First-principles data

crystal; space group; system; measured; functional; remark; result
tetragonal AuBr4Cl2CuRb2; #139; -; -; HISS; -; "computed direct gap Eg,dir 1.187 eV; hole eff. mass (directional harmonic avg.) 0.325 m_e"
(010)-oriented monoclinic Bi3SbTe6 surface; #11; 8.6 Å film; -; r2SCAN; -; computed direct gap Eg,dir 1.216 eV
tetragonal Ac2H4S2Sr; #139; -; -; vdW-DF-cx; -; computed direct gap Eg,dir 1.959 eV
GaAl2B2N5; Imm2; (010) surface, 7.1 Å film; -; HSE06; -; computed direct gap Eg,dir 2.790 eV
(100)-oriented tetragonal O4RhSb surface; #109; 9.8 Å film; -; HISS+SOC; doubtful; computed direct gap Eg,dir 1.642 eV
RbKCaH4; I4mm; (100) surface, 6.6 Å film; -; HSE06; -; computed direct gap Eg,dir 3.965 eV
(11-20)-oriented rhombohedral CsLaSTe surface; #160; 11.2 Å film; -; HISS; -; computed direct gap Eg,dir 2.608 eV
(100)-oriented orthorhombic bismuth cobalt oxide BiCoO3 surface; #62; 10.9 Å film; -; PBEsol; doubtful: the gap is so narrow that the bands may be crossed or inverted; computed direct gap Eg,dir 0.069 eV
(110)-oriented tetragonal beryllium cadmium oxide BeCdO2 surface; #122; 9.8 Å film; -; HSE06; -; computed direct gap Eg,dir 3.300 eV
(100)-oriented monoclinic ordered Si0.5Sn0.5 surface; #5; 3.8 Å film, hydrogen-capped; -; PBEsol; -; computed direct gap Eg,dir 3.277 eV
(001)-oriented monoclinic yttrium tin telluride Y2SnTe4 surface; #12; 13.5 Å film; -; HSE12s+SOC; -; computed direct gap Eg,dir 1.274 eV
Ba2OHI; C2/m; (100) surface, 6.1 Å film; -; HISS; -; computed direct gap Eg,dir 4.404 eV
Ag3Te; P63/mmc; (0001) surface, 4.7 Å film; -; HSE06; -; computed direct gap Eg,dir 0.830 eV
(100)-oriented tetragonal Cd3Hg2S4Se surface; #119; 4.2 Å film; -; HSE06; -; computed direct gap Eg,dir 2.288 eV
BaO; -; (10-10) film, about 8 Å thick; -; r2SCAN; -; computed direct gap Eg,dir 2.144 eV
(11-20)-oriented rhombohedral AsGaInN surface; #160; 5.6 Å film; -; HSE06; -; computed direct gap Eg,dir 1.202 eV
FrRb2TaTe4; I-42m; (001) surface, 9.2 Å film; -; HSE06; -; computed direct gap Eg,dir 2.134 eV
(100)-oriented orthorhombic GaIn4P4Sb surface; #44; 4.2 Å film; -; HSE12s+SOC; -; computed direct gap Eg,dir 1.115 eV
(110)-oriented tetragonal BCuO2 surface; #122; 9.1 Å film; -; PBEsol; -; computed direct gap Eg,dir 1.413 eV
(100)-oriented orthorhombic lutetium copper oxide LuCuO3 surface; #62; 6.1 Å film; -; r²SCAN+D3(BJ)-ATM; -; computed direct gap Eg,dir 0.561 eV
orthorhombic cadmium zinc selenide Cd2ZnSe3; #44; -; Cd2ZnSe3 (alloy, P63mc): band gap 1.99 eV (295 K, photoluminescence); r2SCAN; -; computed direct gap Eg,dir 1.195 eV
CaCo4Sn6 intermetallic; -; (001)-oriented slab, about 9 Å thick (on the ordered crystal's own axes), with Ge for the outermost Sn; -; LDA; doubtful: the gap is so narrow that the bands may be crossed or inverted; computed direct gap Eg,dir 0.121 eV
(100)-oriented tetragonal lead tin sulfide PbSn4S5 surface; #79; 9.1 Å film; -; HSE06; -; computed direct gap Eg,dir 1.736 eV
(11-20)-oriented hexagonal magnesium oxide MgO surface; #186; 4.9 Å film; bulk MgO (Fm-3m): band gap 7.7 eV (direct, optical); HSE06; -; computed direct gap Eg,dir 4.143 eV
CsTlTeSe2; C2/m; (010) surface, 8.1 Å film; -; LDA; -; computed direct gap Eg,dir 0.312 eV
(11-20)-oriented hexagonal cesium yttrium thallium selenide CsY2TlSe4 surface; #187; 6.2 Å film; -; HSE06; -; computed direct gap Eg,dir 2.391 eV
(100)-oriented orthorhombic AsIn3SSe2 surface; #31; 10.3 Å film; -; r²SCAN+D3(BJ)-ATM; -; computed direct gap Eg,dir 1.327 eV
(100)-oriented PbFCl-type BaFI surface; -; 11.5 Å film; -; HSE06; -; computed direct gap Eg,dir 4.507 eV
(010)-oriented monoclinic AsIn3S3 surface; #8; 10.1 Å film; -; rMS-RPBEl; -; computed direct gap Eg,dir 1.483 eV
(100)-oriented tetragonal CdS3Se2Zn4 surface; #119; 3.9 Å film; -; HSE06; -; computed direct gap Eg,dir 3.039 eV
(001)-oriented monoclinic Br2Po2Th surface; #12; 13.5 Å film; -; HSE06; doubtful: the gap is so narrow that the bands may be crossed or inverted; computed direct gap Eg,dir 0.272 eV
(101)-oriented tetragonal Cd2GeSe4 surface; #121; 10.5 Å film; -; HISS; -; computed direct gap Eg,dir 3.090 eV